{"formula": "rhombohedral Bi2Se3", "sg": "No. 166", "xc": "HSE06@PBE", "calculated electronic band gap [eV]": 0.52, "lab value": "band gap 0.3 eV (quintuple-layer structure, ARPES)"}
{"formula": "hexagonal GaTe", "sg": "No. 194", "case": "two-dimensional crystal, 2 layers thick", "xc": "r2SCAN", "calculated electronic band gap [eV]": 1.21, "lab value": "GaTe (P63/mmc): smallest direct gap 1.45 eV (film, optical transmission)"}
{"formula": "TlBiSSe", "sg": "No. 12", "case": "(1 0 0) face, slab thickness = 15.1 Å", "xc": "rev-vdW-DF2", "calculated electronic band gap [eV]": 0.80, "lab value": "bulk TlBiSSe (trigonal layered, hexagonal setting, S/Se disordered, R-3m): band gap 0.03 eV (2 K, infrared magneto-transmission)"}
{"formula": "In3Al2PAs4", "sg": "No. 160", "case": "(11-20) face, slab thickness = 4.2 Å", "xc": "PBEsol", "calculated electronic band gap [eV]": 1.84}
{"formula": "MgSn2O3", "sg": "No. 67", "case": "two-dimensional crystal, layer count 1", "xc": "r²SCAN+D3(BJ)", "calculated electronic band gap [eV]": 2.50}
{"formula": "In3Al2P3As2", "sg": "No. 160", "case": "(11-20) face, slab thickness = 8.3 Å", "xc": "PBE", "calculated electronic band gap [eV]": 1.35}
{"formula": "CaAg", "sg": "No. 63", "case": "(0 1 0) face, slab thickness = 5.7 Å", "xc": "PBE", "calculated electronic band gap [eV]": 0.00}
{"formula": "C", "sg": "Fd-3m", "xc": "revPBE+D3(BJ)", "calculated electronic band gap [eV]": 4.15, "lab value": "band gap 5.6 eV (diamond)"}
{"formula": "CdI2-type MgI2", "sg": "No. 164", "case": "two-dimensional crystal, layer count 1", "xc": "HSE06@PBE", "calculated electronic band gap [eV]": 4.61}
{"formula": "FeB-type HfSi", "sg": "No. 62", "case": "(1 0 0) face, slab thickness = 13.8 Å", "xc": "r²SCAN+rVV10", "calculated electronic band gap [eV]": 0.00}
{"formula": "GeSb2Se2Te2", "sg": "No. 160", "xc": "HSE06", "calculated electronic band gap [eV]": 0.49}
{"formula": "Co3Mn", "sg": "No. 221", "case": "(1 1 1) face, slab thickness = 7.9 Å", "xc": "RPBE", "remark": "doubtful", "calculated electronic band gap [eV]": 0.00}
{"formula": "Si-I", "case": "(1 1 1) face, 15.8 Å film with H-terminated surfaces", "xc": "HSE06", "calculated electronic band gap [eV]": 1.57, "lab value": "bulk Si (adamantine, Fd-3m): band gap 1.12 eV (300 K)"}
{"formula": "MoMn", "sg": "Cmmm", "case": "(100) surface, 9.3 Å film", "xc": "PBE", "calculated electronic band gap [eV]": 0.00}
{"formula": "rhombohedral LaAlO3", "sg": "No. 167", "xc": "PBEsol", "calculated electronic band gap [eV]": 3.94, "lab value": "band gap 5.6 eV (single crystal, optical measurement)"}
{"formula": "Al5P3N2", "sg": "R3m", "case": "(11-20) surface, 3.6 Å film", "xc": "HSE06", "calculated electronic band gap [eV]": 2.79}
{"formula": "In6PSb5", "sg": "No. 164", "xc": "r2SCAN", "calculated electronic band gap [eV]": 0.00}
{"formula": "rock-salt NaCl", "sg": "No. 225", "xc": "r2SCAN", "calculated electronic band gap [eV]": 5.83, "lab value": "band gap 8.5 eV (NaCl type)"}
{"formula": "Ta2NbC3", "sg": "No. 69", "xc": "LDA", "calculated electronic band gap [eV]": 0.00}
{"formula": "matlockite (PbFCl)", "sg": "No. 129", "case": "(1 0 0) face, slab thickness = 8.1 Å", "xc": "PBE+SOC", "calculated electronic band gap [eV]": 3.50, "lab value": "bulk PbFCl (P4/nmm): band gap 5.2 eV (single crystal, reflection spectroscopy)"}
{"formula": "wurtzite InP", "sg": "P63mc", "case": "(11-20) surface, 4.2 Å film", "xc": "HSE06@PBE", "calculated electronic band gap [eV]": 2.69, "lab value": "InP (P63mc): band gap 1.42 eV (nanostructure, 300 K, photoluminescence)"}
{"formula": "Hg2STe", "sg": "No. 160", "case": "(11-20) face, slab thickness = 4.4 Å", "xc": "PBEsol", "calculated electronic band gap [eV]": 1.31}
{"formula": "MgHf2N3I", "sg": "No. 123", "xc": "r2SCAN", "calculated electronic band gap [eV]": 0.00}
{"formula": "ZnTe", "sg": "F-43m", "case": "(110) surface, 10.9 Å film", "xc": "PBE+D3(BJ)", "calculated electronic band gap [eV]": 1.61, "lab value": "bulk ZnTe (sphalerite, F-43m): band gap 2.25 eV (at Γ)"}
{"formula": "orthorhombic GeS", "sg": "No. 62", "xc": "HSE06@PBE", "calculated electronic band gap [eV]": 1.74, "lab value": "band gap 1.65 eV (orthorhombic, direct)"}
{"formula": "LiSn", "sg": "No. 10", "case": "(1 1 0) face, slab thickness = 5.4 Å", "xc": "LDA", "calculated electronic band gap [eV]": 0.00, "lab value": "bulk LiSn (P2/m): band gap 0 eV (metallic, no gap)"}
{"formula": "TaVO5", "sg": "No. 11", "case": "(0 1 0) face, slab thickness = 5.6 Å", "xc": "r²SCANh", "calculated electronic band gap [eV]": 3.28}
{"formula": "D019 WCo3", "sg": "P63/mmc", "xc": "PBE", "calculated electronic band gap [eV]": 0.00}
{"formula": "Bi2Te3", "sg": "No. 166", "xc": "HSEsol", "calculated electronic band gap [eV]": 0.55, "lab value": "band gap 0.13 eV (trigonal)"}
{"formula": "Ge2BiSbS5", "sg": "No. 8", "xc": "LDA", "calculated electronic band gap [eV]": 0.47}
{"formula": "monoclinic HfO2", "sg": "P21/c", "xc": "LDA", "calculated electronic band gap [eV]": 3.87, "lab value": "band gap 5.7 eV (monoclinic)"}
{"formula": "Mg2SnS3", "sg": "No. 164", "xc": "HSE06@PBE", "calculated electronic band gap [eV]": 1.58}